Simulation summary

YOBr [R3̄m] was studied in the RPA on parting layers (on PBEsol's orbitals, with r²SCAN+rVV10's spacing and relaxation), where its RPA exfoliation energy equals 8.2 meV/Å².
Within HSE, LiNbO3-type MgTiO3 [R3c] is found to have an εs of 22.7. As measured, MgTiO3 (R-3) has a static permittivity of 17 (ceramic, at 1 MHz).
Ag₄CuI₄Br [I4] was studied in DD-r²SCANH with spin-orbit coupling, where its DD-r2SCANH minimum direct gap minus fundamental gap equals 0.44 eV.
CsCuCl2 [I-4m2] was studied in r²SCAN+rVV10, where its density ρ equals 4.30 g/cm³, its E_hull (compound itself excluded from the hull) equals 50 meV atom⁻¹ and its E_coh equals 3.35 eV per atom.
Within r²SCAN+rVV10, Be₃As₂ [I4̄2d] is found to have a mean atomic volume of 14.7 Å^3/atom.
Within r²SCAN+rVV10, BiSbSe₂S [P3m1] is found to have a mean atomic volume of 27.6 Å^3/atom.
In₃TaF₆ [P3̄1m] was studied in r²SCAN+rVV10, from the optical spectrum, where its Drude plasma energy ħω_p equals 5.71 eV.
Within r²SCAN, Sm4O4S3 [Amm2] is found to have a heat of formation of -3.12 eV per atom.
Within r²SCAN, Cd3In2Te6 [R3] is found to have a net spin moment of 0.00 μB per atom.
RbTaCl6 [F-43m] was studied in r²SCAN+rVV10, where its density ρ equals 3.30 g/cm³, its E_hull (compound itself excluded from the hull) equals 24 meV atom⁻¹ and its E_coh equals 4.00 eV per atom.
CuInSi2As4 [I-4] was studied in HSE, where its theoretical minimum direct energy gap equals 1.38 eV.
Within r²SCAN, with faces that a learned potential relaxed and DFT didn't, YIrGe₂ [Immm] is found to have an energy of formation of a 5 nm nanocrystal based on surface slabs optimised with an ML potential instead of DFT of -0.627 eV per atom.
Within r²SCAN, from the optical spectrum, TiTeSe [P2₁/m] is found to have a Drude plasma energy ħω_p of 1.62 eV.
Within r²SCAN, YB₂C₂ [P4/mbm] is found to have a mean atomic volume of 10.2 Å^3/atom.
MgRuGe [Pnma] (element: Ge) was studied in a learned potential, harmonic, on a structure that the potential relaxed and DFT didn't, where its wavenumber of the lowest-lying q = 0 optical phonon computed with an ML potential (negative for an unstable mode) equals 78 cm⁻¹, its ML-potential frequency of the top Gamma-point phonon excluding the LO shift equals 288 cm⁻¹, its MLIP-predicted frequency of the softest cell-doubling mode (negative for an unstable mode) equals 46 cm⁻¹, its largest imaginary phonon frequency from a machine-learning potential (given as negative, 0 if none) equals 0 cm⁻¹, its highest phonon frequency from a machine-learned interatomic potential equals 294 cm⁻¹ and its average vibrational frequency calculated with a machine-learned force field equals 188 cm⁻¹.
Sc₄Sn₃ [I4̄3d] was studied in PBEsol, harmonic, where its lowest Γ-point optical phonon frequency (PBEsol, negative if imaginary) equals 84 cm⁻¹, its PBEsol wavenumber of the highest mode at q = 0 with no LO-TO correction equals 222 cm⁻¹, its lowest cell-doubling zone-boundary phonon frequency from PBEsol (imaginary frequencies given as negative) equals 56 cm⁻¹, its largest imaginary phonon frequency from PBEsol (shown as negative, 0 if none) equals 0 cm⁻¹, its highest phonon frequency calculated with PBEsol equals 229 cm⁻¹ and its average phonon frequency (PBEsol) equals 154 cm⁻¹.
Na₂HfO₃ [C2/m] was studied in r²SCAN+rVV10, where its εs equals 11.8.
KNa₃Al₄Si₄O₁₆ [I4̄] was studied in a learned potential, harmonic, on a structure that the potential relaxed and DFT didn't, where its wavenumber of the lowest-lying q = 0 optical phonon computed with an ML potential (negative for an unstable mode) equals 53 cm⁻¹, its ML-potential frequency of the top Gamma-point phonon excluding the LO shift equals 1101 cm⁻¹, its MLIP-predicted frequency of the softest cell-doubling mode (negative for an unstable mode) equals 6 cm⁻¹, its largest imaginary phonon frequency from a machine-learning potential (given as negative, 0 if none) equals 0 cm⁻¹, its highest phonon frequency from a machine-learned interatomic potential equals 1126 cm⁻¹ and its average vibrational frequency calculated with a machine-learned force field equals 473 cm⁻¹.
AuAlS₂ [R3̄m] was studied in G0W0 with spin-orbit coupling, where its theoretical band-gap energy equals 2.73 eV.
Within r²SCAN, Ga₃Al₂SiSb₄ [P1] is found to have a theoretical band-gap energy of 0.00 eV.
Ta₃O₇F [Pmma] was studied in derived from perturbation theory for the dielectric response (r²SCAN), where its greatest of the three principal refractive indices equals 2.36 and its largest principal Born effective charge of Ta equals 9.76 e.
CuI [P3m1] was studied in r²SCAN+D4, where its density ρ equals 5.96 g/cm³ and its E_hull (compound itself excluded from the hull) equals 18 meV atom⁻¹. Experiment gives CuI (F-43m) a density of 5.62 g/cm³ (288 to 298 K).
Within r²SCAN+rVV10, SnBrF [Pnma] is found to have a density ρ of 4.97 g/cm³ and an E_coh of 3.60 eV per atom.
Pd3Pb2S2 [R-3m] was studied in r²SCAN+rVV10, where its net spin moment equals 0.00 μB per atom.
ordered LiMg₀.₅Cd₀.₅ [Fm3̄m] was studied in r²SCAN, where its heat of formation equals -0.17 eV per atom.
Within r²SCAN, Na₃Sb(AsF₆)₂F₆ [P312] is found to have a mean atomic volume of 13.7 Å^3/atom.
Within GGA-PBEsol, RbCeNi2As2 [P-3m1] is found to have a ρ(300 K) of 33.3 uOhm cm.
Within LDA, AgBr2 [C2/m] is found to have a density ρ of 5.85 g/cm³ and an electronic density of states at the Fermi level N(EF) of 0.53 per eV per atom.
BaSr2As14 [P21/c] was studied in r²SCAN+rVV10, where its density ρ equals 5.00 g/cm³ and its E_coh equals 3.40 eV per atom.
Rb₂Hg₃Sn₂F₁₂ [C2/m] was studied in r²SCAN+rVV10, where its density ρ equals 6.38 g/cm³ and its E_coh equals 3.59 eV per atom.
Within optB86b-vdW, InOBr [Pmmn] is found to have a density ρ of 5.39 g/cm³ and an E_hull (compound itself excluded from the hull) of 0 meV atom⁻¹.
Within PBEsol, harmonic, InVO₄ [Cmcm] is found to have a lowest Γ-point optical phonon frequency (PBEsol, negative if imaginary) of 102 cm⁻¹, a PBEsol wavenumber of the highest mode at q = 0 with no LO-TO correction of 928 cm⁻¹, a lowest cell-doubling zone-boundary phonon frequency from PBEsol (imaginary frequencies given as negative) of 63 cm⁻¹, a largest imaginary phonon frequency from PBEsol (shown as negative, 0 if none) of 0 cm⁻¹, a highest phonon frequency calculated with PBEsol of 991 cm⁻¹ and an average phonon frequency (PBEsol) of 384 cm⁻¹. In the lab, it shows a highest zone-centre phonon of 918 cm⁻¹ (Raman).